Relaxed structures from a DFT study of interstitial F in HfO2 (P21/c)

They can include metastable forms, forms that only their symmetry keeps from distorting, and reference structures, such as a clean host or a free molecule. Many lattices were held, and may come from another functional.

A supercell with the defect (1 F, 24 Hf and 48 O atoms, charge -1), relaxed in r2SCAN:
73
Lattice="5.95 -5.1583 -5.2013 5.95 5.1583 -5.2013 9.3195 0 5.1823" pbc="T T T"
Hf 12.786 0.222 -8.893
O 11.235 1.324 -7.929
O 11.733 -1.331 -7.699
O 8.427 0.865 -6.995
O 13.564 0.907 -7.025
Hf 10.134 -0.208 -6.675
Hf 15.253 -0.201 -6.739
Hf 7.278 -2.829 -6.33
Hf 7.257 2.362 -6.258
O 9.099 -1.964 -6.238
O 14.091 -1.707 -6.031
O 8.996 3.402 -6.02
O 10.915 1.333 -5.362
O 15.887 1.263 -5.331
O 6.239 -1.27 -5.096
O 11.382 -1.281 -5.115
O 16.388 -1.244 -5.104
O 6.187 3.916 -5.089
F 9.23 -0.186 -4.751
O 8.021 -3.484 -4.471
O 13.146 1.683 -4.386
O 7.917 1.832 -4.326
Hf 9.653 -2.293 -4.177
Hf 14.816 -2.357 -4.142
Hf 9.722 2.795 -4.124
Hf 14.807 2.798 -4.071
Hf 6.912 0.173 -3.656
Hf 11.922 0.219 -3.716
Hf 17.036 0.22 -3.703
O 13.637 -0.878 -3.414
O 18.763 -0.817 -3.448
O 8.581 4.33 -3.426
O 8.272 -1.277 -3.036
O 10.369 -3.784 -2.747
O 5.304 1.295 -2.718
O 10.356 1.331 -2.732
O 15.457 1.306 -2.71
O 5.705 -1.326 -2.476
O 10.823 -1.288 -2.519
O 15.956 -1.333 -2.518
O 10.86 3.833 -2.49
O 12.651 -4.289 -1.787
O 2.425 0.748 -1.79
O 7.63 0.883 -1.823
O 12.663 0.855 -1.799
Hf 9.28 -0.264 -1.487
Hf 4.194 -0.218 -1.511
Hf 14.392 -0.219 -1.533
Hf 6.461 -2.754 -1.1
Hf 11.493 -2.779 -1.106
Hf 6.406 2.365 -1.099
Hf 11.498 2.357 -1.092
O 13.222 -1.72 -0.829
O 13.212 3.425 -0.798
O 8.066 -1.606 -0.601
O 15.008 -3.907 -0.131
O 4.859 1.246 -0.122
O 9.944 1.245 -0.12
O 15.012 1.232 -0.126
O 10.439 -1.266 0.104
O 5.328 -1.228 0.122
O 12.23 -3.419 0.791
O 7.181 1.686 0.779
O 12.225 1.734 0.827
Hf 13.961 -2.367 1.064
Hf 13.96 2.79 1.093
Hf 5.967 0.235 1.507
Hf 11.072 0.201 1.499
O 12.783 -0.857 1.747
O 7.66 -0.882 1.86
O 9.488 1.324 2.467
O 9.986 -1.341 2.711
Hf 8.413 -0.22 3.689

A supercell with the defect (1 F, 48 Hf and 96 O atoms, charge -1), relaxed in r2SCAN:
145
Lattice="-4.2297 10.3166 -5.1886 -4.2297 -10.3166 -5.1886 -6.8102 0 10.3962" pbc="T T T"
Hf -7.571 0.223 -8.883
O -8.631 -1.326 -7.675
O -6.825 -4.3 -6.971
O -6.819 0.901 -6.993
Hf -10.186 -0.198 -6.7
Hf -7.987 -2.787 -6.264
Hf -7.98 2.393 -6.254
O -6.273 -1.712 -6.002
O -6.358 3.529 -5.783
O -4.489 -9.077 -5.31
O -4.472 -3.92 -5.32
O -9.551 1.271 -5.298
O -4.485 1.271 -5.304
O -4.473 6.4 -5.283
O -9.048 -1.238 -5.077
O -7.246 -3.436 -4.376
O -7.249 1.693 -4.362
O -7.251 6.858 -4.386
Hf -5.529 -7.512 -4.105
Hf -10.622 -2.358 -4.105
Hf -5.516 -2.383 -4.109
Hf -5.544 7.948 -4.109
Hf -5.552 2.799 -4.049
Hf -3.227 -4.991 -3.662
Hf -8.425 -4.937 -3.667
Hf -8.421 0.215 -3.659
Hf -3.333 0.222 -3.68
Hf -3.336 5.378 -3.664
Hf -8.441 5.369 -3.646
O -6.727 -6.02 -3.405
O -6.702 -0.876 -3.394
O -11.782 -0.842 -3.423
O -6.733 4.283 -3.321
O -4.896 -8.987 -2.715
O -4.857 -3.865 -2.722
O -9.994 -3.827 -2.693
O -9.997 1.326 -2.696
O -4.893 1.313 -2.682
O -4.902 6.49 -2.693
O -4.467 -6.488 -2.464
O -9.499 -1.331 -2.474
O -4.399 -1.343 -2.488
O -9.508 3.838 -2.466
O -4.403 3.83 -2.463
O -7.691 -4.291 -1.783
O -2.55 -4.287 -1.805
O -12.848 0.733 -1.772
O -7.687 0.855 -1.77
O -2.597 0.859 -1.782
O -7.681 6.033 -1.769
Hf -5.978 -5.373 -1.51
Hf -11.075 -0.218 -1.505
Hf -5.972 -0.221 -1.511
Hf -5.979 4.943 -1.486
Hf -8.863 -2.789 -1.071
Hf -3.757 -2.812 -1.094
Hf -8.881 2.371 -1.063
Hf -3.758 2.362 -1.061
Hf -8.84 7.542 -1.082
O -12.112 3.174 -1.032
O -7.149 -6.876 -0.795
O -12.225 -1.754 -0.814
O -7.139 -1.724 -0.805
O -2.047 -1.724 -0.817
O -7.138 3.429 -0.79
O -2.038 3.443 -0.805
O -7.114 8.61 -0.805
O -10.427 -3.909 -0.105
O -5.33 -3.901 -0.116
O -10.414 1.224 -0.096
O -5.325 1.249 -0.097
O -5.319 6.419 -0.096
O -10.339 6.474 -0.123
O -9.939 -6.403 0.11
O -4.856 -6.4 0.135
O -9.936 -1.259 0.122
O -4.83 -1.252 0.11
O -9.88 3.888 0.117
O -4.837 3.911 0.123
O -13.2 1.673 0.747
O -8.142 -8.575 0.842
O -13.218 -3.437 0.824
O -8.129 -3.42 0.814
O -8.118 1.719 0.829
O -3.023 1.725 0.821
O -8.094 6.891 0.83
Hf -6.418 -7.501 1.113
Hf -11.504 -2.362 1.088
Hf -6.404 -2.362 1.085
Hf -6.411 2.795 1.089
Hf -11.57 2.86 1.052
Hf -9.293 -4.931 1.515
Hf -9.307 0.23 1.517
Hf -4.196 0.216 1.521
Hf -9.3 5.385 1.504
O -7.564 -5.962 1.772
O -12.668 -0.854 1.796
O -2.477 -0.858 1.786
O -7.574 -0.85 1.786
O -7.572 4.311 1.788
O -12.933 3.873 2.199
O -10.871 -3.819 2.486
O -5.765 -3.825 2.49
O -5.761 1.33 2.493
O -10.863 1.37 2.475
O -10.884 6.471 2.488
O -10.356 -6.484 2.703
O -10.369 -1.311 2.718
O -5.267 -1.319 2.702
O -5.273 3.831 2.713
O -10.392 3.867 2.703
O -10.371 8.962 2.7
O -8.583 -4.275 3.398
O -8.571 0.853 3.422
O -3.459 0.859 3.417
O -8.568 6.009 3.41
Hf -11.907 -5.373 3.69
Hf -6.89 -5.369 3.734
Hf -11.931 -0.192 3.683
Hf -6.843 -0.212 3.675
Hf -11.935 4.881 3.745
Hf -6.842 4.949 3.673
Hf -9.705 -7.99 4.07
Hf -9.739 -2.771 4.127
Hf -9.732 2.371 4.106
Hf -4.63 2.369 4.119
Hf -9.732 7.509 4.114
O -7.997 -1.734 4.377
O -8.011 3.439 4.375
O -6.204 1.26 5.076
O -10.744 -6.429 5.312
O -10.803 -1.22 5.306
O -5.703 -1.232 5.293
O -10.786 3.896 5.332
O -10.787 9.059 5.309
F -7.881 -5.342 5.62
O -8.994 1.736 6.004
O -9.092 -3.286 6.085
Hf -7.277 -2.371 6.276
Hf -7.269 2.798 6.267
Hf -5.06 0.199 6.696
O -8.406 -0.811 6.966
O -8.431 4.303 6.984
O -6.629 1.332 7.667
Hf -7.692 -0.218 8.872

A supercell with the defect (1 F, 24 Hf and 48 O atoms, charge -1), relaxed in HSE06:
73
Lattice="5.9533 -5.1465 -5.1997 5.9533 5.1465 -5.1997 9.3196 0 5.1751" pbc="T T T"
Hf 12.794 0.225 -8.896
O 11.248 1.323 -7.936
O 11.732 -1.324 -7.704
O 8.438 0.873 -7.004
O 13.574 0.915 -7.041
Hf 10.141 -0.206 -6.679
Hf 15.258 -0.197 -6.747
Hf 7.282 -2.82 -6.331
Hf 7.261 2.358 -6.26
O 9.096 -1.949 -6.229
O 14.093 -1.693 -6.028
O 8.992 3.408 -6.013
O 10.929 1.336 -5.37
O 15.901 1.263 -5.34
O 6.232 -1.263 -5.1
O 11.391 -1.281 -5.123
O 16.387 -1.239 -5.11
O 6.183 3.908 -5.094
F 9.271 -0.183 -4.75
O 8.027 -3.477 -4.481
O 13.16 1.671 -4.41
O 7.925 1.819 -4.343
Hf 9.656 -2.281 -4.187
Hf 14.819 -2.35 -4.154
Hf 9.724 2.792 -4.132
Hf 14.811 2.794 -4.085
Hf 6.902 0.179 -3.658
Hf 11.927 0.222 -3.724
Hf 17.043 0.221 -3.709
O 13.635 -0.883 -3.412
O 18.761 -0.823 -3.446
O 8.577 4.313 -3.423
O 8.274 -1.259 -3.05
O 10.379 -3.773 -2.754
O 5.308 1.296 -2.724
O 10.37 1.335 -2.739
O 15.47 1.306 -2.721
O 5.702 -1.318 -2.482
O 10.82 -1.28 -2.526
O 15.953 -1.326 -2.527
O 10.856 3.832 -2.497
O 12.664 -4.263 -1.812
O 2.433 0.761 -1.806
O 7.635 0.893 -1.841
O 12.675 0.869 -1.824
Hf 9.279 -0.257 -1.502
Hf 4.192 -0.215 -1.517
Hf 14.393 -0.215 -1.547
Hf 11.496 -2.77 -1.114
Hf 6.465 -2.745 -1.107
Hf 6.409 2.364 -1.103
Hf 11.502 2.355 -1.101
O 13.216 -1.7 -0.827
O 13.207 3.435 -0.797
O 8.065 -1.592 -0.61
O 15.018 -3.895 -0.145
O 4.867 1.247 -0.13
O 9.954 1.246 -0.132
O 15.019 1.235 -0.14
O 10.432 -1.262 0.094
O 5.321 -1.222 0.115
O 12.239 -3.421 0.768
O 7.19 1.674 0.757
O 12.236 1.72 0.802
Hf 13.962 -2.358 1.05
Hf 13.96 2.789 1.077
Hf 5.969 0.239 1.499
Hf 11.075 0.203 1.488
O 12.778 -0.865 1.749
O 7.654 -0.889 1.856
O 9.497 1.322 2.453
O 9.979 -1.333 2.699
Hf 8.413 -0.216 3.672

A supercell with the defect (1 F, 24 Hf and 48 O atoms, charge -1), relaxed in PBEsol:
73
Lattice="5.9388 -5.1564 -5.1834 5.9388 5.1564 -5.1834 9.2859 0 5.1461" pbc="T T T"
Hf 12.756 0.23 -8.872
O 11.208 1.329 -7.902
O 11.714 -1.329 -7.69
O 8.408 0.859 -6.972
O 13.529 0.897 -7.002
Hf 10.122 -0.207 -6.667
Hf 15.224 -0.203 -6.733
Hf 7.261 -2.825 -6.314
O 9.085 -1.966 -6.24
Hf 7.239 2.357 -6.242
O 14.063 -1.716 -6.038
O 8.983 3.392 -6.021
O 10.883 1.338 -5.347
O 15.84 1.263 -5.32
O 6.229 -1.266 -5.095
O 11.363 -1.272 -5.12
O 16.353 -1.238 -5.117
O 6.182 3.917 -5.085
F 9.221 -0.189 -4.749
O 8 -3.467 -4.456
O 13.104 1.703 -4.372
O 7.905 1.836 -4.313
Hf 9.637 -2.281 -4.18
Hf 14.783 -2.347 -4.148
Hf 9.707 2.801 -4.124
Hf 14.776 2.806 -4.075
Hf 6.886 0.181 -3.651
Hf 11.886 0.227 -3.718
Hf 16.984 0.229 -3.712
O 18.719 -0.799 -3.477
O 13.61 -0.856 -3.434
O 8.566 4.343 -3.44
O 8.249 -1.264 -3.045
O 10.335 -3.777 -2.744
O 5.286 1.299 -2.71
O 10.324 1.334 -2.727
O 15.409 1.311 -2.71
O 5.695 -1.324 -2.487
O 10.799 -1.289 -2.536
O 15.919 -1.329 -2.541
O 10.838 3.83 -2.509
O 12.606 -4.305 -1.782
O 2.413 0.739 -1.777
O 12.62 0.839 -1.796
O 7.604 0.877 -1.816
Hf 9.261 -0.265 -1.502
Hf 4.186 -0.218 -1.515
Hf 14.356 -0.222 -1.549
Hf 6.439 -2.754 -1.109
Hf 11.454 -2.781 -1.12
Hf 6.384 2.362 -1.107
Hf 11.46 2.352 -1.106
O 13.19 -1.734 -0.864
O 13.185 3.407 -0.833
O 8.049 -1.615 -0.625
O 14.96 -3.905 -0.146
O 9.908 1.246 -0.128
O 14.966 1.23 -0.137
O 4.837 1.251 -0.125
O 10.413 -1.261 0.078
O 5.319 -1.219 0.098
O 12.185 -3.397 0.78
O 7.151 1.706 0.775
O 12.18 1.752 0.815
Hf 13.923 -2.357 1.035
Hf 13.922 2.797 1.063
Hf 5.943 0.244 1.488
Hf 11.03 0.211 1.473
O 12.751 -0.835 1.702
O 7.645 -0.859 1.819
O 9.45 1.33 2.446
O 9.961 -1.337 2.674
Hf 8.391 -0.221 3.655
